Relaxed structures from a DFT study of Pb on Nb's site in Nb2O5 (C2/c)

They can include metastable forms and reference structures, such as a clean host or a free molecule. Learned potentials proposed many of the starting structures, and made any amorphous part.

A periodic cell (Nb19O50Pb, net moment 1 μB), relaxed in HSE06 with forces of up to 0.39 eV/Å left:
70
Lattice="6.3972 -7.3394 0.0298 -7.8231 -2.4465 5.3619 -4.9713 -7.3394 -5.4214" pbc="T T T"
Nb -3.512 -11.017 -4.089
Nb -0.776 -13.602 -4.034
O -5.567 -7.024 -4.003
Pb -3.553 -6.191 -4.038
O -1.734 -10.143 -3.382
O -1.799 -15.001 -3.279
O -4.206 -9.513 -2.86
O 2.061 -11.833 -2.75
O -0.724 -12.441 -2.619
O -7.133 -10.015 -2.6
O -0.774 -7.587 -2.587
O -3.283 -11.935 -2.074
O 3.195 -9.413 -1.973
O -3.25 -7.026 -1.884
O -6.037 -12.578 -1.535
Nb -4.265 -13.339 -1.363
Nb -1.362 -10.982 -1.412
Nb -7.853 -8.543 -1.35
Nb 2.177 -10.939 -1.271
O 0.357 -10.267 -1.265
Nb -4.247 -8.56 -1.34
O -6.072 -7.913 -1.323
Nb -1.419 -6.056 -1.331
Nb 2.185 -6.054 -1.322
O 0.39 -5.448 -1.293
O -8.786 -12.041 -0.759
O -2.45 -9.482 -0.714
O 3.982 -6.955 -0.654
O -2.436 -4.535 -0.661
O -2.659 -14.453 -0.607
O -5.806 -14.777 -0.335
O 1.421 -2.758 -0.18
O -7.17 -14.433 -0.057
O -4.93 -10.074 -0.116
O -4.934 -5.144 -0.126
O -1.484 -12.018 0.041
O 1.506 -7.555 -0.042
O -7.815 -9.563 0.099
O -1.424 -7.089 0.122
O -1.445 -2.161 0.101
O -10.201 -10.375 0.484
O 2.56 -5.135 0.632
O -4.011 -12.629 0.668
O -3.956 -7.697 0.671
O -3.932 -2.74 0.732
O -6.735 -11.705 1.324
Nb -8.558 -11.052 1.321
O -0.359 -9.276 1.335
Nb -2.164 -8.632 1.273
O -6.769 -6.805 1.277
Nb -4.999 -6.18 1.319
Nb -8.572 -6.122 1.311
O -0.336 -4.314 1.32
Nb -2.11 -3.629 1.316
Nb -4.98 -11.055 1.375
Nb 1.397 -8.592 1.41
O -3.162 -10.121 2.015
O -3.092 -5.225 1.964
O -9.417 -7.592 2.114
O -5.601 -4.694 2.541
O -5.661 -9.535 2.582
O -2.137 -7.605 2.722
O 0.691 -7.109 2.652
O -8.53 -5.069 2.756
O -4.603 -7.024 3.341
O -4.664 -2.148 3.372
Nb -2.785 -5.975 3.795
Nb -2.849 -10.936 4.01
O -1.038 -10.318 4.043
Nb -5.673 -3.662 4.026

A periodic cell (Nb19O50Pb, charge -1), relaxed in HSE06 with forces of up to 0.13 eV/Å left:
70
Lattice="6.3972 -7.3394 0.0298 -7.8231 -2.4465 5.3619 -4.9713 -7.3394 -5.4214" pbc="T T T"
Nb -0.729 -13.504 -4.063
O -5.463 -6.916 -4.078
Nb -3.529 -11.068 -4.044
Pb -3.523 -6.152 -3.991
O -1.752 -15.024 -3.383
O -1.733 -10.127 -3.399
O 2.093 -11.863 -2.797
O -4.224 -9.515 -2.835
O -0.73 -12.489 -2.577
O -7.133 -10.04 -2.617
O -0.769 -7.586 -2.594
O -3.225 -11.89 -2.024
O 3.164 -9.427 -1.989
O -3.248 -7.001 -1.967
O -6.065 -12.715 -1.423
Nb -1.476 -11.008 -1.391
Nb -7.839 -8.524 -1.391
O -6.035 -7.907 -1.35
Nb -4.307 -13.499 -1.344
Nb 2.122 -10.927 -1.297
O 0.33 -10.321 -1.328
Nb -4.247 -8.556 -1.338
Nb -1.418 -6.058 -1.34
Nb 2.173 -6.08 -1.337
O 0.372 -5.444 -1.329
O -2.41 -14.34 -0.689
O -8.822 -11.922 -0.746
O -2.445 -9.448 -0.692
O 3.943 -7.002 -0.681
O -2.447 -4.554 -0.699
O -4.967 -14.918 -0.368
O -4.929 -10.06 -0.129
O 1.465 -7.628 -0.144
O -4.937 -5.146 -0.139
O 1.461 -2.745 -0.11
O -7.832 -14.424 0.085
O -1.454 -11.95 0.125
O -7.838 -9.524 0.082
O -1.45 -7.074 0.119
O -1.462 -2.187 0.105
O -10.281 -10.252 0.567
O -3.955 -12.579 0.681
O -3.947 -7.673 0.68
O 2.428 -5.235 0.679
O -3.947 -2.771 0.683
O -6.746 -11.68 1.309
Nb -4.962 -11.065 1.349
Nb -8.566 -11.045 1.299
Nb -2.153 -8.611 1.325
O -6.741 -6.776 1.321
Nb -8.531 -6.122 1.294
Nb -4.948 -6.142 1.339
O -0.367 -4.329 1.338
Nb -2.163 -3.702 1.336
O -0.356 -9.226 1.363
Nb 1.437 -8.559 1.374
O -3.154 -10.117 2.003
O -9.474 -7.634 2.017
O -3.155 -5.228 1.99
O -5.655 -9.524 2.547
O 0.761 -7.025 2.497
O -5.634 -4.655 2.565
O -2.166 -7.598 2.794
O -8.552 -5.124 2.775
O -4.654 -7.017 3.359
O -4.661 -2.118 3.364
Nb -2.858 -10.97 4.033
Nb -2.844 -6.085 4.026
Nb -5.659 -3.637 4.046
O -1.056 -10.345 4.052

A periodic cell (Nb19O50Pb, charge -2, net moment 1 μB), relaxed in HSE06 with forces of up to 0.18 eV/Å left:
70
Lattice="6.3972 -7.3394 0.0298 -7.8231 -2.4465 5.3619 -4.9713 -7.3394 -5.4214" pbc="T T T"
Nb -0.758 -13.496 -4.064
O -5.591 -7.024 -4.087
Nb -3.531 -11.054 -4.042
Pb -3.586 -6.173 -4.046
O -1.786 -15.025 -3.361
O -1.713 -10.137 -3.415
O 2.045 -11.784 -2.799
O -4.201 -9.492 -2.841
O -0.717 -12.494 -2.555
O -7.127 -10.03 -2.612
O -0.777 -7.594 -2.596
O -3.209 -11.857 -2.041
O 3.173 -9.411 -1.982
O -3.234 -7.022 -1.848
Nb -4.318 -13.49 -1.366
O -6.068 -12.674 -1.442
Nb -1.469 -11.018 -1.388
Nb -7.832 -8.513 -1.389
Nb 2.114 -10.917 -1.287
O 0.323 -10.292 -1.302
Nb -4.237 -8.554 -1.319
O -6.033 -7.901 -1.336
Nb -1.443 -6.068 -1.334
Nb 2.159 -6.081 -1.345
O 0.366 -5.46 -1.315
O -8.797 -11.952 -0.785
O -2.417 -14.335 -0.681
O -2.437 -9.449 -0.674
O 3.928 -7 -0.693
O -2.448 -4.551 -0.687
O -5.003 -14.911 -0.501
O 1.469 -7.643 -0.158
O -4.919 -10.07 -0.121
O -4.932 -5.147 -0.138
O 1.459 -2.757 -0.128
O -7.82 -14.435 0.095
O -1.439 -11.942 0.131
O -7.822 -9.522 0.077
O -1.428 -7.071 0.148
O -1.465 -2.196 0.1
O -10.21 -10.332 0.506
O -3.959 -12.592 0.676
O -3.949 -7.685 0.708
O 2.401 -5.231 0.665
O -3.941 -2.761 0.716
O -6.73 -11.689 1.291
Nb -8.562 -11.051 1.293
Nb -2.144 -8.614 1.32
O -6.738 -6.778 1.322
Nb -8.541 -6.127 1.307
Nb -4.953 -6.145 1.343
O -0.366 -4.314 1.343
Nb -2.167 -3.699 1.343
Nb -4.959 -11.072 1.358
O -0.352 -9.234 1.387
Nb 1.437 -8.545 1.38
O -3.152 -10.114 2.009
O -3.142 -5.234 1.985
O -9.416 -7.602 2.074
O 0.765 -6.98 2.448
O -5.668 -9.525 2.536
O -5.618 -4.666 2.555
O -2.16 -7.604 2.796
O -8.546 -5.091 2.771
O -4.653 -7.023 3.359
O -4.662 -2.114 3.368
Nb -2.854 -10.961 4.038
Nb -2.823 -6.101 4.022
Nb -5.647 -3.64 4.044
O -1.044 -10.342 4.064

A periodic cell (Nb19O50Pb, charge -3), relaxed in HSE06 with forces of up to 0.11 eV/Å left:
70
Lattice="6.3972 -7.3394 0.0298 -7.8231 -2.4465 5.3619 -4.9713 -7.3394 -5.4214" pbc="T T T"
Nb -3.456 -11.029 -4.056
Nb -0.722 -13.458 -4.049
O -5.591 -6.998 -3.997
O -1.641 -10.158 -3.382
O -1.814 -15.006 -3.304
O -4.183 -9.464 -2.868
O 2.092 -11.835 -2.703
O -7.122 -9.949 -2.565
O -0.725 -7.609 -2.588
O -0.748 -12.499 -2.471
O -3.248 -11.776 -2.059
O -6.071 -12.317 -1.997
O 3.238 -9.435 -1.944
O -3.2 -7.013 -1.884
Nb -4.349 -13.268 -1.454
Nb -1.346 -10.971 -1.383
Nb -7.842 -8.453 -1.357
Nb -4.21 -8.503 -1.356
Nb -1.441 -6.086 -1.35
O -6.034 -7.864 -1.311
Nb 2.199 -6.061 -1.301
O 0.397 -5.509 -1.323
Nb 2.234 -10.955 -1.224
O 0.404 -10.282 -1.241
O -8.643 -11.997 -0.824
O -2.406 -9.427 -0.688
O -2.622 -14.357 -0.641
O 3.956 -7.034 -0.646
O -2.402 -4.564 -0.597
O -5.755 -14.097 -0.516
O 1.571 -2.807 -0.195
O -4.883 -10.046 -0.121
O 1.504 -7.683 -0.101
O -4.902 -5.172 -0.103
O -1.434 -11.929 0.119
O -7.8 -9.469 0.107
O -8.009 -14.446 0.175
O -1.394 -7.076 0.151
O -1.447 -2.217 0.182
O -10.123 -10.444 0.514
O -3.933 -12.549 0.687
O -3.929 -7.702 0.694
O 2.329 -5.289 0.713
O -3.892 -2.81 0.819
Pb -11.414 -8.437 0.992
O -6.662 -11.711 1.242
O -0.256 -4.275 1.19
Nb -8.517 -11.047 1.284
Nb -2.107 -8.644 1.298
O -6.748 -6.766 1.304
Nb -8.549 -6.088 1.335
Nb -4.929 -11.015 1.38
O -0.327 -9.251 1.41
Nb 1.51 -8.602 1.415
Nb -4.935 -6.183 1.367
Nb -2.062 -3.801 1.537
O -3.101 -10.105 2.027
O -3.149 -5.3 2.008
O -9.362 -7.543 2.143
O -5.594 -4.677 2.544
O -5.634 -9.552 2.582
O 0.722 -7.044 2.585
O -2.15 -7.618 2.789
O -8.49 -5.054 2.806
O -4.621 -7.056 3.381
O -4.653 -2.113 3.438
Nb -2.579 -6.134 4.049
Nb -2.807 -10.995 4.131
Nb -5.578 -3.7 4.065
O -7.375 -3.01 4.132

A periodic cell (Nb19O50Pb, net moment 1 μB), relaxed in HSE06 with forces of up to 0.17 eV/Å left:
70
Lattice="6.3972 -7.3394 0.0298 -7.8231 -2.4465 5.3619 -4.9713 -7.3394 -5.4214" pbc="T T T"
Nb -0.739 -13.503 -4.053
Nb -3.518 -11.024 -4.083
O -5.468 -6.91 -4.062
Pb -3.524 -6.202 -3.91
O -1.758 -15.016 -3.372
O -1.729 -10.115 -3.397
O 2.095 -11.859 -2.812
O -4.218 -9.49 -2.843
O -0.749 -12.472 -2.571
O -7.146 -10.042 -2.597
O -0.774 -7.581 -2.591
O -3.236 -11.843 -2.05
O 3.176 -9.433 -1.988
O -3.247 -7.01 -1.915
Nb -4.199 -13.355 -1.418
O -6.021 -12.809 -1.352
Nb -1.402 -10.958 -1.386
Nb -7.834 -8.539 -1.402
Nb 2.167 -10.945 -1.294
O 0.369 -10.296 -1.302
Nb -4.254 -8.577 -1.317
O -6.05 -7.901 -1.346
Nb -1.394 -6.063 -1.322
Nb 2.18 -6.083 -1.335
O 0.382 -5.432 -1.324
O -2.541 -14.381 -0.688
O -8.816 -11.921 -0.748
O -2.439 -9.45 -0.696
O 3.944 -6.999 -0.668
O -2.436 -4.548 -0.689
O -5.047 -15.026 -0.434
O 1.453 -2.73 -0.154
O -4.932 -10.079 -0.133
O 1.466 -7.607 -0.128
O -4.925 -5.152 -0.147
O -7.821 -14.431 0.097
O -1.48 -11.973 0.084
O -7.838 -9.519 0.081
O -1.44 -7.071 0.137
O -1.456 -2.185 0.111
O -10.285 -10.233 0.556
O -3.977 -12.602 0.666
O -3.949 -7.681 0.69
O 2.432 -5.209 0.684
O -3.941 -2.766 0.686
O -6.749 -11.674 1.317
Nb -8.561 -11.031 1.294
Nb -2.158 -8.61 1.338
O -6.752 -6.771 1.297
Nb -8.548 -6.126 1.297
Nb -4.952 -6.145 1.334
Nb -2.153 -3.705 1.341
Nb -4.962 -11.071 1.357
O -0.355 -9.225 1.361
Nb 1.436 -8.576 1.367
O -0.353 -4.316 1.365
O -3.158 -10.124 2
O -9.492 -7.644 2.024
O -3.135 -5.227 1.99
O 0.765 -7.007 2.52
O -5.627 -4.647 2.542
O -5.654 -9.528 2.552
O -2.169 -7.605 2.807
O -8.554 -5.13 2.77
O -4.647 -7.01 3.365
O -4.676 -2.106 3.353
Nb -2.858 -10.965 4.039
O -1.059 -10.347 4.035
Nb -2.856 -6.102 4.037
Nb -5.662 -3.627 4.019

A periodic cell (Nb19O50Pb, charge +1), relaxed in DD-RSH-CAM with forces of up to 0.27 eV/Å left:
70
Lattice="6.3972 -7.3394 0.0298 -7.8231 -2.4465 5.3619 -4.9713 -7.3394 -5.4214" pbc="T T T"
Nb -3.496 -11.015 -4.074
Nb -0.757 -13.6 -4.036
O -5.494 -6.966 -3.988
Pb -3.567 -6.188 -3.931
O -1.741 -10.102 -3.374
O -1.767 -14.994 -3.299
O -4.211 -9.537 -2.827
O -0.742 -12.433 -2.651
O 2.092 -11.897 -2.722
O -7.146 -10.015 -2.632
O -0.783 -7.559 -2.613
O -3.272 -11.938 -2.09
O 3.174 -9.436 -1.983
O -3.264 -7.033 -1.958
O -6.029 -12.651 -1.522
Nb -4.237 -13.352 -1.381
Nb -1.381 -10.986 -1.414
Nb -7.857 -8.559 -1.382
Nb 2.177 -10.951 -1.257
O 0.358 -10.333 -1.269
Nb -4.261 -8.587 -1.332
O -6.075 -7.956 -1.331
Nb -1.408 -6.059 -1.343
Nb 2.193 -6.067 -1.306
O 0.386 -5.467 -1.319
O -8.783 -12.018 -0.714
O -2.454 -9.494 -0.709
O -2.434 -4.549 -0.667
O -2.645 -14.448 -0.633
O 3.996 -6.968 -0.639
O -5.695 -14.815 -0.228
O -7.064 -14.481 -0.067
O -4.93 -10.064 -0.099
O -4.912 -5.137 -0.076
O 1.47 -2.709 -0.126
O -1.521 -12.038 0.023
O 1.52 -7.543 -0.032
O -7.851 -9.567 0.064
O -1.46 -7.091 0.078
O -1.458 -2.169 0.079
O -10.288 -10.204 0.526
O -4.019 -12.607 0.648
O 2.584 -5.132 0.636
O -3.958 -7.681 0.664
O -3.934 -2.741 0.698
Nb -8.571 -11.017 1.306
O -0.364 -9.224 1.311
Nb -2.181 -8.616 1.281
O -6.779 -6.768 1.288
Nb -4.997 -6.177 1.345
Nb -8.582 -6.125 1.275
O -0.327 -4.274 1.313
Nb -2.108 -3.634 1.303
O -6.76 -11.637 1.352
Nb -4.979 -11.054 1.376
Nb 1.394 -8.592 1.4
O -3.163 -10.115 2.017
O -9.542 -7.635 2.014
O -3.085 -5.219 2.018
O -5.625 -9.531 2.606
O 0.719 -7.114 2.642
O -5.599 -4.694 2.584
O -2.14 -7.589 2.714
O -8.588 -5.119 2.729
O -4.666 -2.151 3.346
O -4.59 -7.028 3.363
Nb -2.792 -5.981 3.826
Nb -2.867 -10.955 3.998
O -1.056 -10.373 4.007
Nb -5.682 -3.651 4.033

A periodic cell (Nb19O50Pb, net moment 1 μB), relaxed in DD-RSH-CAM with forces of up to 0.14 eV/Å left:
70
Lattice="6.3972 -7.3394 0.0298 -7.8231 -2.4465 5.3619 -4.9713 -7.3394 -5.4214" pbc="T T T"
Nb -3.505 -11.007 -4.079
Nb -0.796 -13.605 -4.031
O -5.584 -6.993 -3.999
Pb -3.571 -6.19 -4.024
O -1.731 -10.133 -3.379
O -1.803 -14.999 -3.271
O -4.193 -9.521 -2.843
O 2.073 -11.848 -2.722
O -0.75 -12.437 -2.635
O -7.147 -10.008 -2.619
O -0.798 -7.577 -2.614
O -3.289 -11.944 -2.084
O 3.197 -9.423 -1.981
O -3.261 -7.036 -1.893
O -6.029 -12.611 -1.539
Nb -4.256 -13.342 -1.365
Nb -1.36 -10.988 -1.417
Nb -7.855 -8.553 -1.356
Nb 2.186 -10.946 -1.26
O 0.36 -10.303 -1.265
Nb -4.242 -8.57 -1.331
O -6.073 -7.954 -1.323
Nb -1.423 -6.065 -1.345
Nb 2.191 -6.061 -1.316
O 0.387 -5.49 -1.297
O -8.769 -12.057 -0.753
O -2.449 -9.49 -0.71
O -2.432 -4.543 -0.659
O -2.645 -14.45 -0.606
O 3.981 -6.961 -0.643
O -5.808 -14.776 -0.316
O 1.445 -2.757 -0.163
O -7.147 -14.431 -0.081
O -4.914 -10.066 -0.096
O -4.916 -5.131 -0.098
O -1.498 -12.019 0.021
O 1.52 -7.551 -0.017
O -7.827 -9.569 0.081
O -1.443 -7.095 0.096
O -1.461 -2.162 0.078
O -10.197 -10.372 0.473
O 2.552 -5.134 0.631
O -4.01 -12.621 0.658
O -3.958 -7.685 0.668
O -3.934 -2.729 0.727
O -6.733 -11.664 1.328
Nb -8.565 -11.045 1.307
O -0.367 -9.242 1.329
Nb -2.175 -8.621 1.268
O -6.767 -6.766 1.277
Nb -4.999 -6.17 1.331
Nb -8.578 -6.117 1.305
O -0.336 -4.269 1.315
Nb -2.113 -3.619 1.306
Nb -4.978 -11.05 1.382
Nb 1.393 -8.59 1.416
O -3.163 -10.104 2.024
O -3.08 -5.212 1.973
O -9.417 -7.573 2.113
O -5.644 -9.544 2.604
O -5.579 -4.706 2.565
O -2.144 -7.593 2.704
O 0.705 -7.122 2.672
O -8.548 -5.055 2.731
O -4.604 -7.038 3.341
O -4.666 -2.159 3.368
Nb -2.777 -5.977 3.79
Nb -2.853 -10.942 3.998
O -1.037 -10.357 4.045
Nb -5.668 -3.667 4.037

A periodic cell (Nb19O50Pb, charge -1), relaxed in DD-RSH-CAM with forces of up to 0.15 eV/Å left:
70
Lattice="6.3972 -7.3394 0.0298 -7.8231 -2.4465 5.3619 -4.9713 -7.3394 -5.4214" pbc="T T T"
Nb -0.735 -13.498 -4.069
O -5.465 -6.875 -4.077
Nb -3.525 -11.061 -4.035
Pb -3.517 -6.151 -3.979
O -1.751 -15.016 -3.377
O -1.731 -10.114 -3.395
O 2.111 -11.876 -2.774
O -4.211 -9.523 -2.813
O -0.748 -12.479 -2.6
O -7.149 -10.034 -2.638
O -0.783 -7.578 -2.618
O -3.225 -11.898 -2.029
O 3.162 -9.437 -1.994
O -3.25 -7.013 -1.98
O -6.068 -12.756 -1.422
Nb -1.482 -11.013 -1.398
Nb -7.843 -8.532 -1.399
O -6.036 -7.945 -1.353
Nb -1.422 -6.066 -1.351
Nb -4.304 -13.506 -1.333
Nb 2.127 -10.935 -1.292
O 0.331 -10.359 -1.327
Nb -4.244 -8.563 -1.33
Nb 2.177 -6.088 -1.328
O 0.372 -5.483 -1.329
O -2.405 -14.352 -0.684
O -8.819 -11.933 -0.741
O -2.445 -9.458 -0.687
O 3.944 -7.013 -0.676
O -2.442 -4.566 -0.696
O -4.947 -14.908 -0.338
O -4.914 -10.05 -0.106
O 1.48 -7.619 -0.119
O -4.921 -5.136 -0.118
O 1.476 -2.736 -0.088
O -7.85 -14.432 0.062
O -1.471 -11.959 0.102
O -7.852 -9.534 0.06
O -1.466 -7.081 0.095
O -1.477 -2.194 0.084
O -10.277 -10.241 0.559
O -3.956 -12.566 0.676
O -3.949 -7.66 0.673
O 2.423 -5.224 0.674
O -3.948 -2.761 0.678
O -6.743 -11.642 1.311
Nb -8.57 -11.04 1.29
Nb -2.158 -8.602 1.317
O -6.74 -6.736 1.32
Nb -8.535 -6.116 1.286
Nb -4.943 -6.133 1.346
O -0.366 -4.292 1.34
Nb -2.167 -3.695 1.327
Nb -4.956 -11.056 1.357
O -0.358 -9.187 1.361
Nb 1.442 -8.554 1.384
O -3.15 -10.104 2.008
O -9.472 -7.623 2.018
O -3.153 -5.216 1.994
O 0.775 -7.038 2.525
O -5.639 -9.532 2.569
O -5.618 -4.663 2.588
O -2.181 -7.59 2.772
O -8.568 -5.114 2.752
O -4.658 -7.028 3.353
O -4.664 -2.13 3.36
Nb -2.864 -10.976 4.024
Nb -2.852 -6.092 4.018
O -7.454 -3.044 4.024
Nb -5.654 -3.644 4.055

A periodic cell (Nb19O50Pb, charge -2, net moment 1 μB), relaxed in DD-RSH-CAM with forces of up to 0.24 eV/Å left:
70
Lattice="6.3972 -7.3394 0.0298 -7.8231 -2.4465 5.3619 -4.9713 -7.3394 -5.4214" pbc="T T T"
Nb -0.768 -13.49 -4.071
O -5.598 -6.986 -4.087
Nb -3.529 -11.046 -4.034
Pb -3.583 -6.176 -4.037
O -1.786 -15.018 -3.356
O -1.712 -10.123 -3.411
O 2.064 -11.797 -2.777
O -4.189 -9.498 -2.82
O -0.736 -12.481 -2.579
O -7.142 -10.025 -2.632
O -0.795 -7.585 -2.622
O -3.208 -11.863 -2.049
O 3.173 -9.42 -1.987
O -3.236 -7.036 -1.85
Nb -4.314 -13.495 -1.354
O -6.071 -12.714 -1.44
Nb -1.474 -11.021 -1.396
Nb -7.836 -8.521 -1.396
Nb 2.119 -10.924 -1.283
O 0.325 -10.328 -1.302
Nb -4.233 -8.562 -1.31
O -6.034 -7.938 -1.339
Nb -1.447 -6.077 -1.343
Nb 2.162 -6.09 -1.338
O 0.365 -5.501 -1.317
O -8.795 -11.964 -0.78
O -2.411 -14.348 -0.676
O -2.437 -9.457 -0.669
O 3.926 -7.011 -0.688
O -2.444 -4.563 -0.684
O -4.983 -14.901 -0.472
O -4.904 -10.06 -0.098
O 1.483 -7.634 -0.133
O -4.917 -5.137 -0.118
O 1.472 -2.749 -0.107
O -7.84 -14.444 0.072
O -1.455 -11.95 0.107
O -7.834 -9.533 0.055
O -1.441 -7.077 0.128
O -1.479 -2.2 0.08
O -10.201 -10.329 0.493
O -3.958 -12.58 0.672
O -3.95 -7.673 0.703
O 2.394 -5.22 0.66
O -3.942 -2.751 0.71
O -6.726 -11.655 1.294
Nb -8.564 -11.048 1.283
Nb -2.149 -8.604 1.312
O -6.735 -6.738 1.319
Nb -8.543 -6.119 1.301
Nb -4.948 -6.137 1.35
O -0.366 -4.277 1.346
Nb -2.172 -3.692 1.335
Nb -4.952 -11.066 1.367
O -0.354 -9.196 1.385
Nb 1.442 -8.541 1.39
O -3.148 -10.099 2.015
O -3.14 -5.223 1.989
O -9.409 -7.585 2.078
O 0.779 -6.992 2.476
O -5.654 -9.534 2.557
O -5.601 -4.675 2.575
O -8.56 -5.078 2.749
O -2.174 -7.596 2.777
O -4.658 -7.035 3.353
O -4.665 -2.126 3.362
Nb -2.859 -10.966 4.03
Nb -2.83 -6.108 4.014
O -7.441 -3.039 4.036
Nb -5.643 -3.647 4.051

A periodic cell (Nb19O50Pb, net moment 1 μB), relaxed in DD-RSH-CAM with forces of up to 0.23 eV/Å left:
70
Lattice="6.3972 -7.3394 0.0298 -7.8231 -2.4465 5.3619 -4.9713 -7.3394 -5.4214" pbc="T T T"
Nb -0.745 -13.495 -4.061
Nb -3.514 -11.017 -4.075
O -5.472 -6.871 -4.059
Pb -3.519 -6.212 -3.889
O -1.756 -15.005 -3.367
O -1.728 -10.102 -3.392
O 2.113 -11.875 -2.788
O -4.205 -9.498 -2.819
O -0.767 -12.461 -2.593
O -7.163 -10.032 -2.62
O -0.789 -7.573 -2.614
O -3.24 -11.852 -2.058
O 3.174 -9.444 -1.993
O -3.248 -7.025 -1.92
Nb -4.193 -13.359 -1.412
O -6.018 -12.848 -1.352
Nb -1.409 -10.965 -1.393
Nb -7.841 -8.545 -1.411
Nb 2.172 -10.952 -1.288
O 0.367 -10.336 -1.301
Nb -4.252 -8.587 -1.305
O -6.051 -7.942 -1.346
Nb -1.396 -6.07 -1.332
Nb 2.187 -6.09 -1.327
O 0.384 -5.472 -1.325
O -2.536 -14.385 -0.688
O -8.813 -11.931 -0.743
O -2.438 -9.46 -0.69
O 3.946 -7.009 -0.664
O -2.433 -4.56 -0.686
O -5.025 -15.027 -0.404
O -4.917 -10.072 -0.11
O 1.482 -7.599 -0.105
O -4.909 -5.143 -0.124
O 1.468 -2.72 -0.131
O -7.84 -14.436 0.073
O -1.498 -11.982 0.061
O -7.854 -9.527 0.058
O -1.453 -7.078 0.113
O -1.471 -2.192 0.087
O -10.282 -10.224 0.552
O -3.98 -12.591 0.66
O -3.951 -7.669 0.685
O 2.427 -5.198 0.68
O -3.944 -2.755 0.679
O -6.747 -11.636 1.319
Nb -8.564 -11.026 1.284
Nb -2.163 -8.6 1.33
O -6.752 -6.73 1.297
Nb -8.556 -6.122 1.287
Nb -4.947 -6.136 1.344
Nb -2.158 -3.696 1.332
Nb -4.956 -11.065 1.367
O -0.355 -9.184 1.36
Nb 1.442 -8.569 1.376
O -0.354 -4.276 1.363
O -3.154 -10.111 2.005
O -9.494 -7.636 2.023
O -3.132 -5.214 1.994
O 0.78 -7.014 2.542
O -5.637 -9.536 2.574
O -5.611 -4.655 2.566
O -8.572 -5.122 2.744
O -2.182 -7.596 2.786
O -4.679 -2.117 3.348
O -4.648 -7.02 3.361
Nb -2.863 -10.971 4.028
O -1.059 -10.384 4.035
Nb -2.859 -6.107 4.028
Nb -5.657 -3.632 4.029

A periodic cell (Nb19O50Pb, charge -3), relaxed in HSE06 with forces of up to 0.16 eV/Å left:
70
Lattice="6.3972 -7.3394 0.0298 -7.8231 -2.4465 5.3619 -4.9713 -7.3394 -5.4214" pbc="T T T"
Nb -0.734 -13.447 -4.059
Nb -3.5 -11.048 -4.043
O -5.63 -7.038 -4.006
O -1.656 -10.159 -3.391
O -1.821 -15.011 -3.303
O -4.183 -9.463 -2.858
O 2.052 -11.831 -2.73
O -7.118 -9.968 -2.595
O -0.745 -7.607 -2.613
O -0.742 -12.503 -2.473
O -3.229 -11.784 -2.064
O 3.235 -9.436 -1.97
O -3.209 -7.012 -1.871
O -5.955 -12.308 -1.761
Nb -4.31 -13.297 -1.385
Nb -1.37 -10.984 -1.394
Nb -7.835 -8.486 -1.358
Nb -1.452 -6.096 -1.363
Nb 2.198 -10.951 -1.252
O 0.384 -10.268 -1.264
Nb -4.213 -8.515 -1.342
O -6.033 -7.875 -1.315
Nb 2.182 -6.063 -1.324
O 0.376 -5.505 -1.325
O -8.588 -12.044 -0.787
O -2.408 -9.422 -0.666
O 3.933 -7.025 -0.663
O -2.571 -14.377 -0.613
O -2.418 -4.553 -0.645
O -5.679 -14.271 -0.52
O 1.534 -2.79 -0.173
O -4.885 -10.035 -0.113
O 1.469 -7.674 -0.098
O -4.892 -5.143 -0.092
O -1.427 -11.927 0.113
O -7.766 -9.506 0.096
O -1.441 -2.191 0.127
O -7.973 -14.458 0.192
O -1.394 -7.065 0.155
O -10.092 -10.455 0.473
O -3.923 -12.552 0.678
O -3.928 -7.678 0.697
O 2.317 -5.278 0.702
O -3.902 -2.777 0.776
Pb -11.429 -8.501 1.049
O -6.651 -11.751 1.247
O -0.315 -4.268 1.244
Nb -8.504 -11.085 1.275
Nb -2.111 -8.615 1.295
O -6.728 -6.758 1.298
Nb -8.529 -6.098 1.33
Nb -4.933 -11.016 1.381
O -0.342 -9.232 1.437
Nb 1.497 -8.555 1.431
Nb -4.921 -6.162 1.386
Nb -2.142 -3.724 1.425
O -3.111 -10.082 2.028
O -3.082 -5.261 2.021
O -9.359 -7.53 2.141
O -5.668 -9.577 2.569
O 0.744 -7.015 2.589
O -5.563 -4.674 2.554
O -2.169 -7.577 2.792
O -8.477 -5.03 2.785
O -4.692 -7.072 3.346
O -4.65 -2.126 3.436
Nb -2.823 -10.968 4.075
Nb -2.472 -6.122 4.098
Nb -5.612 -3.691 4.078
O -7.376 -2.978 4.106
